HfSeTe in P-6m2 / DFT-PBEsol / theoretical band-gap energy: 0.0 eV
SiC in P63/mmc / DFT (r2SCAN) / density of states N(E) averaged over approximately E_F ± 0.2 eV: 0.105 states/eV per atom
La2Y2N3F3 in Pm, +1.6% uniaxial strain along [001] / HSE06@PBE / theoretical lowest direct bandgap: 3.445 eV
ordered PtGe0.5Si0.5 in Pmn21 / DFT (LDA) / cell volume per atom: 15 Å³/atom
potassium mercury oxide (K2HgO2) in I4/mmm / DFT-PBEsol / ε_s: 7
BiSbO4 in P21/c / DFT-PBEsol / a-axis lattice constant: 5.748 Å / b: 8.580 Å / cell parameter along the c axis: 7.734 Å / density ρ: 7.400 g/cm³ / avg. NN distance r_NN: 1.998 Å / ∠(a, c) of the conventional cell: 111.7 °
Mn2AuZn in P4/mmm / DFT (LDA) (remark: doubtful: it includes the strain energy of another functional's geometry) / E_form: 0.3 eV per atom
barium strontium mercury arsenide (BaSrHgAs2) in P3m1, +4.5% uniaxial strain along [1-100] / DFT-PBE / theoretical band-gap energy: 0.0 eV
NbAsI in P-6m2 / MACE-MPA-0 (machine-learned potential) (remark: doubtful: it includes the strain energy of another functional's geometry) / E_form: -0.2 eV per atom
B1 TbAs, -0.75% biaxial strain in the (001) plane / DFT-PBEsol / cell volume per atom: 24 Å³/atom [lab value: unstrained TbAs (Fm-3m): volume 24.73 Å³/atom (diffraction)]
Na2TaNbO6 in P4/m / SevenNet-l3i5 (machine-learned potential) / VRH shear modulus G: 97.41 GPa / E_VRH: 233.5 GPa / stiffness matrix element C11: 203.2 GPa / stiffness matrix element C12: 69.47 GPa / stiffness matrix element C13: 57.70 GPa / stiffness matrix element C33: 440.0 GPa
Th-Fe compound Th2Fe17 in R-3m / MACE-MPA-0 (machine-learned potential) (remark: without LO-TO splitting) / highest-frequency Γ mode without LO–TO splitting: 236 cm^-1
ordered Mg0.5Cd0.5SnP2 in I-4 / PET-OMat-S (machine-learned potential) / cell volume per atom: 26 Å³/atom
W-Co-Cu compound W2CoCu in P4/mmm / DFT-PBE (remark: doubtful: it includes the strain energy of another functional's geometry) / E_form: 0.2 eV per atom
Ni-Au-In compound NiAuIn2 in P2/m / DFT-PBEsol / a-axis lattice constant: 5.572 Å / b: 4.479 Å / cell parameter along the c axis: 9.302 Å / density ρ: 10.41 g/cm³ / avg. NN distance r_NN: 2.657 Å / ∠(a, c) of the conventional cell: 90.26 °
VMoS2Se2 in P-6m2, at 4.5 GPa / DFT-PBE / density of states N(E) averaged over approximately E_F ± 0.2 eV: 0.294 states/eV per atom / degree of spin polarisation around E_F: -10.39 % / largest local magnetic moment (spin contribution): 0.675 μB